Within PBE, AlBN2 (R3m) is found to have an effective mass of electrons of 0.43 m₀.
When SnO2 (P42/mnm) is measured, the formation enthalpy is -580.7 kJ/mol (tetragonal, 298 K). rutile tin dioxide (TiO2 (rutile) type input geometry) was studied in rSCAN (remark: doubtful: it includes the strain energy of another functional's geometry), where its ΔH_f equals -1.97 eV atom⁻¹.
Within PET-OMAD-S (machine-learned potential), Heusler TiCu2Al (8 GPa) is found to have a K_0 of 168 GPa.
half-Heusler LuNiBi was studied in MS2 (remark: doubtful: the gap is so narrow that the bands may be crossed or inverted), where its theoretical direct gap E_g,dir equals 0.476 eV.
Experimentally, unstrained AuCu (P4/mmm) has a volume of 14.39 Å³/atom (diffraction). Within PBEsol+D3(BJ), AuCu I (+1.5% equibiaxial strain in (001)) is found to have a V/N of 13.7 Å^3/atom.
Li2BrCl (P4/mmm) was studied in PBE, where its theoretical energy band gap equals 5.45 eV.
Within rSCAN, AgAl3 (P4/mmm) (remark: doubtful: it includes the strain energy of another functional's geometry) is found to have a ΔH_f of 0.01 eV atom⁻¹.
Within r2SCAN, PtCu (P-6m2) is found to have an electron-phonon resistivity at 300 K of 4.3 micro-ohm cm.
Within BLYP, LaRh2B2C (I4/mmm) is found to have a V/N of 13.7 Å^3/atom.
Within PBEsol, CsSnP (P4/nmm) (remark: without LO-TO splitting) is found to have a highest Γ-point phonon frequency of 386 1/cm.
Within r2SCAN+D3(BJ)-ATM, SrB2 (strontium diboride) (P6/mmm) is found to have a theoretical energy band gap of 0.00 eV.
In experiments on MgO (Fm-3m), the volume is 9.34 Å³/atom (diffraction). periclase (magnesium oxide) was studied in PBEsol, where its V/N equals 9.4 Å^3/atom.
Experimentally, unstrained B (β-rhombohedral, R-3m) has a hole mass of 1.8 m_e. alpha-rhombohedral boron (-0.8% equibiaxial strain in (10-10)) was studied in PBEsol+D3(BJ), where its harmonic mean of the directional hole effective masses equals 0.277 m₀.
fcc Ir (Fm-3m) (-1.5% biaxial strain in the (001) plane) was studied in LDA, where its basal-plane ρλ equals 3.688 10⁻¹⁶ Ω m², its (ρλ)_c equals 3.398 10⁻¹⁶ Ω m², its strain energy E_s equals 14.47 meV per atom and its ⟨σ_∥⟩ (tension positive) equals -11.37 GPa.
In the lab, Cu (Fm-3m) shows a = 3.607 Å (face-centered cubic, 293 K, printed as angstrom, possibly old kX scale) and a density of 8.93 g/cm³ (fcc). Cu (copper) (Fm-3m) was studied in PBEsol, where its lattice parameter along the a axis equals 3.567 Å, its volumetric mass density equals 9.299 g cm⁻³, its average nearest-neighbor distance ⟨d_NN⟩ equals 2.522 Å and its average nearest-neighbor distance around Cu (CN = 12) equals 2.522 Å.
TiSiO4 (titanium orthosilicate) (F-43m) was studied in PET-OMAD-S (machine-learned potential) (remark: without LO-TO splitting), where its highest Γ-point phonon frequency equals 1057 1/cm.
Within PBEsol, B2 RhAl (Pm-3m) (at 3 GPa) is found to have an electron-phonon resistivity at 300 K of 4.1 micro-ohm cm.
CuAl3 (I4/mmm) was studied in PBEsol, where its electronic density of states near the Fermi level (within about 0.2 eV) equals 0.343 states/eV per atom, its ⟨v_F⟩ equals 12.68 10⁵ m/s, its direction-averaged ω_p equals 10.43 eV, its Drude ħω_p (ab-plane component) equals 10.61 eV, its intraband plasma frequency ω_p (E ∥ c) equals 10.07 eV and its directionally averaged resistivity–mean free path product equals 6.178 10⁻¹⁶ Ω m².
CaCd2P2 (P-3m1) (+2.4% biaxial strain in (0001), no Poisson relaxation) was studied in PBEsol, where its strain energy E_s equals 11.64 meV per atom and its ⟨σ_∥⟩ (tension positive) equals 3.642 GPa.
Within PBEsol, sulvanite copper niobium sulfide (P-43m) is found to have a K_0 of 46 GPa.
In experiments on unstrained ZnO (P63mc), the highest zone-centre phonon is 551.7 cm⁻¹ (single crystal, 10 K, inelastic neutron scattering). Within PBEsol, B3 zinc oxide (+1.2% equibiaxial strain in (001)) (remark: without LO-TO splitting) is found to have a highest Γ-point phonon frequency of 385 1/cm.
Sc2InN3 (I4/mmm) (uniaxial strain ε = +1.2% along [001]) was studied in TPSS, where its theoretical energy band gap equals 0.54 eV.
Within PET-OMAD-S (machine-learned potential), Sc2Ge (P6_3/mmc) is found to have a K_0 of 80 GPa.
IrSn2 (Fm-3m) was studied in PBEsol, where its electronic density of states near the Fermi level (within about 0.2 eV) equals 0.437 states/eV per atom, its direction-averaged ω_p equals 5.976 eV and its directionally averaged resistivity–mean free path product equals 11.36 10⁻¹⁶ Ω m².
Within PBEsol, ZrNb3C4 (Pmmm) is found to have a ΔH_f of -0.72 eV atom⁻¹.
ordered Mg0.5Zn0.5O (P4/mmm) ([001], [100] shear strain component = +3%) was studied in PBE (remark: doubtful), where its harmonic mean of the directional hole effective masses equals 0.759 m₀.
ZrLi (Pm-3m) was studied in PBEsol, where its electronic density of states near the Fermi level (within about 0.2 eV) equals 1.016 states/eV per atom, its ⟨v_F⟩ equals 3.301 10⁵ m/s, its direction-averaged ω_p equals 4.355 eV and its directionally averaged resistivity–mean free path product equals 10.02 10⁻¹⁶ Ω m².
Within LDA, Sc2GaN3 (P-3m1) (in the Sc2InN3 lattice) is found to have a theoretical energy band gap of 0.76 eV.
Within r2SCAN, TaIr2Al (P4/mmm) is found to have a minimum optical phonon frequency ω_min at the Γ point (imaginary modes negative) of 104.4 1/cm, a ρ_ph(300 K) along c of 8.049 micro-ohm cm, an electron-phonon coupling parameter of 0.711 and an electron MFP at 300 K of 18.38 nm.
Within PET-OMAD-S (machine-learned potential), MoW2 (I4/mmm) (in the NbW2 lattice) (remark: without LO-TO splitting) is found to have a highest Γ-point phonon frequency of 229 1/cm.
Within PBE, WRhCo2 (P4/mmm) is found to have a theoretical energy band gap of 0.00 eV.
Within PBEsol, GaBNP (P3m1) is found to have an effective mass of electrons of 0.24 m₀.